Calculated properties

Task: estimate the hybrid DFT (HSE06) result for Zr4RuRh (P4/mmm, tetragonal).
Answer: N(E) within ~0.4 eV of EF 0.614 states/eV per atom

Task: estimate the PBEsol+D3(BJ) result for Al2AsSb (P-4m2).
Answer: volume 25.2 Å³/atom

Task: estimate the PET-MAD-S 1.6 (machine-learned potential) result for SrMg2In2 (I4/mmm, tetragonal) (remark: doubtful: it relaxed to a cell whose proportions differ from the given one's by over 8%; without LO-TO splitting).
Answer: highest-frequency Γ mode without LO–TO splitting 277 cm-1

Q: What does DFT (r2SCAN) give for LaLuCu2O2Te2 (P4mm, tetragonal)?
A: The CBM effective mass is 1.30 m_e.

Task: estimate the DFT (r2SCAN) result for Al4BNAs4 (R3m, rhombohedral).
Answer: E_form -0.38 eV per atom

Task: estimate the DFT (PBEsol) result for K7TaO6 (R3).
Answer: volume 17.6 Å³/atom

Q: What does DFT (PBEsol) give for SrSbS2Cl (C2/m, monoclinic)?
A: The Hill-averaged shear modulus GH is 11.88 GPa, the E_VRH is 31.01 GPa, the Hill-averaged Poisson ratio is 0.305, the vL (polycrystal) is 3.392 km/s and the vt (polycrystal) is 1.795 km/s.

Task: estimate the PET-OMAD-S (machine-learned potential) result for WNbAs2P2 (Cm, monoclinic).
Answer: bulk modulus K 151 GPa

Task: estimate the DFT (PBEsol) result for palladium diselenide (Pnnm, orthorhombic).
Answer: theoretical E_gap 0.00 eV
Experimentally, PdSe2 (layered pentagonal, Pbca) has a band gap of 0.49 eV (300 K, photoconductor spectral response).

Task: estimate the PBEsol+DMFT result for MnGa4 (Im-3m, cubic).
Answer: largest paramagnetic-state d-shell local moment at long times 0.678 Bohr magnetons, maximum short-time (τ = 0) d-shell moment 2.011 Bohr magnetons and mass enhancement factor 1.715

Q: What does SCAN+rVV10 give for BaCdO2 (Pnma, orthorhombic)?
A: The theoretical E_gap is 1.35 eV.

Task: estimate the PET-OMat-S (machine-learned potential) result for tantalum phosphide (P-62m, hexagonal).
Answer: volume 18.0 Å³/atom

Q: What does hybrid DFT (HSE06) give for MgCu4P2 (P4_2/mnm, tetragonal) ((001) biaxial strain, ε = -1.6%)?
A: The N(E) within ~0.4 eV of EF is 0.081 states/eV per atom, the E(ε) − E(0) is 3.824 meV per atom and the average in-plane normal stress (+ tensile, − compressive) is -2.916 GPa.

Task: estimate the DFT (r2SCAN) result for YAgSe2 (C2, monoclinic) (with the lattice vectors of YAgS2).
Answer: mean nearest-neighbor separation 2.619 Å and ⟨dNN⟩ (Se site, 5-fold coordination) 2.702 Å

Task: estimate the hybrid DFT (HSE06) result for CaHOF (R3m, rhombohedral) ((0001) biaxial strain, ε = +1.6%).
Answer: theoretical E_gap 6.54 eV

Task: estimate the DFT (PBEsol) result for CsSnFBr2 (P2_1/m, monoclinic) (at 6 gigapascals) (remark: without LO-TO splitting).
Answer: highest-frequency Γ mode without LO–TO splitting 435 cm-1